{"formula": "CaYSi4N7", "sg": "P6_3", "xc": "PBEsol ΔSCF, scaled to measurement", "est. first 4f-to-5d transition energy of Ce(III) in absorption [eV]": 2.41}
{"formula": "lithium scandate", "sg": "I4_1/amd", "xc": "HSE06", "computed smallest direct gap [eV]": 5.74}
{"formula": "LiPtAl2", "sg": "Fm-3m", "case": "(111) facet", "xc": "PBE", "E_surf [J/m²]": 1.16}
{"formula": "InP (dopant: Zn, doping density: 10^16.72/cm³, growth: 850 °C at anion share 0.9)", "xc": "VASP (PBEsol with hybrid band edges)", "remark": "in holes, at the solubility limit", "doping limit in cm⁻³ (log10)": 18.23}
{"formula": "10-µm-thick 2H-Al3GaN4 drift layer doped to 2.9 × 10¹⁶ cm⁻³", "xc": "PBEsol", "energy of formation from the binary constituents [meV atom⁻¹]": 4.5}
{"formula": "Y4Ni3Si4", "sg": "P-6m2", "xc": "r2SCAN", "computed band gap [eV]": 0.00}
{"formula": "CsSr2Pb3F11", "sg": "Cm", "case": "element: F, temperature: 800, vacancies: 0", "xc": "PET-MAD corrected by r²SCAN, by classical dynamics", "log₁₀ D*_F (800 K, perfect crystal, MD with DFT-corrected potential, value or upper limit) [cm²/s]": -4.98, "base-10 logarithm of the partial ionic conductivity of fluorine at 800 K with no defects introduced (value or upper bound) [log₁₀ of S/cm]": 0.18, "Arrhenius barrier E_act for F diffusion in the ideal crystal, by MD with a DFT-corrected force field [eV]": 0.30}
{"formula": "LaRhGe", "sg": "P21/c", "xc": "r2SCAN", "calculated density [g/cc]": 7.96, "E_coh [eV/atom]": 5.40, "electronic density of states at the Fermi level N(E_F) [per eV per atom]": 0.273}
{"formula": "AlGaAs2 (thickness 1.6 um, dopant conc. 1E+15 cm-3)", "xc": "VASP (PBE)", "V_BD [V]": 49.6, "log₁₀ of the tunnelling current density J_t at the breakdown voltage [A/cm²]": -10.1, "electron impact ionization threshold [eV]": 2.54}
{"formula": "palmierite-type strontium phosphate", "xc": "r²SCAN+U ΔSCF, scaled to measurement", "est. lowest Eu(II) 4f-to-5d transition energy in absorption [eV]": 3.30}
{"formula": "B2 LiMg", "sg": "Pm-3m", "xc": "r²SCAN+rVV10", "signed distance to the hull of all other phases (positive above) [meV atom⁻¹]": -8, "electronic density of states at the Fermi level N(E_F) [per eV per atom]": 0.39}
{"formula": "+2% strained Ir(111) at 100 Pa and 300 °C", "xc": "RPBE", "lowest energy of exchange with the subsurface layer [eV]": 0.00, "O + H activation energy E_a [eV]": 1.19, "activation barrier for OH + H [eV]": 0.42}